| compound | space group | case | functional | remark | result | measured |
|---|---|---|---|---|---|---|
| high-temperature cubic Ni3Sn | - | - | r2SCAN+rVV10 | - | DOS near E_F (about ±0.2 eV) 0.702 states/eV per atom; avg. Fermi velocity v_F 4.738 10⁵ m/s | - |
| hexagonal TiSiC2 | P6_3mc | -2% biaxial strain in the (0001) plane | DFT (PBE) | - | lowest optical-branch frequency at the BZ center (negative for an imaginary mode) 86.20 1/cm | - |
| rhombohedral Hf2Zr2C3N | R-3m | +1% biaxial strain in the (0001) plane | PET-OMat-S (machine-learned potential) | - | strain energy E_s 3.872 meV/atom; average in-plane stress (tensile positive) 4.824 GPa | - |
| sylvanite (AuAgTe4) | - | +0.75% uniaxial strain along [010] | r2SCAN meta-GGA | - | mean atomic volume 29.6 Å3/atom | unstrained AuAgTe4 (P2/c): volume 27.76 Å³/atom (diffraction) |
| fluorite-type AuGa2 | - | - | r2SCAN meta-GGA | - | DOS near E_F (about ±0.2 eV) 0.293 states/eV per atom; avg. Fermi velocity v_F 11.62 10⁵ m/s | - |
| hexagonal-diamond Ge | - | +1.2% shear strain between [11-20] and [0001] | r2SCAN meta-GGA | without LO-TO splitting | top zone-centre optical mode 300 1/cm | unstrained Ge (4-layer polytype, P63/mmc): highest zone-centre phonon 299 cm⁻¹ (powder, Raman) |
| rock-salt ScP | Fm-3m | - | DFT (PBEsol) | - | mean atomic volume 18.1 Å3/atom | volume 18.74 Å³/atom (diffraction) |
| Sr2BiTaO6 | Pmm2 | - | r2SCAN meta-GGA | doubtful | m_h* (harmonic average over directions) 1.127 mₑ | - |
| trigonal In2AlAs2Sb | P3m1 | - | DFT (PBEsol) | - | lowest optical-branch frequency at the BZ center (negative for an imaginary mode) 31.78 1/cm | - |
| cubic K | Im-3m | at 4 GPa | PET-MAD-S 1.6 (machine-learned potential) | - | mean atomic volume 46.2 Å3/atom | K (Im-3m) at ambient pressure: volume 71.77 Å³/atom (66 K, diffraction) |
| monoclinic Ga2AlSbAs2 | Cm | - | AM05 | - | calculated E_g 0.55 eV | - |
| BeCo | Pm-3m | - | DFT (PBE) | - | mean atomic volume 8.7 Å3/atom | volume 8.85 Å³/atom (diffraction) |